DFT results

crystal, functional, largest spin moment on one atom [μB], expt.
double perovskite Ba2NiMoO6, DFT-PBE, 1.612, "ordered moment = 2.04 μB (for Ni, by neutron diffraction, on a powder)"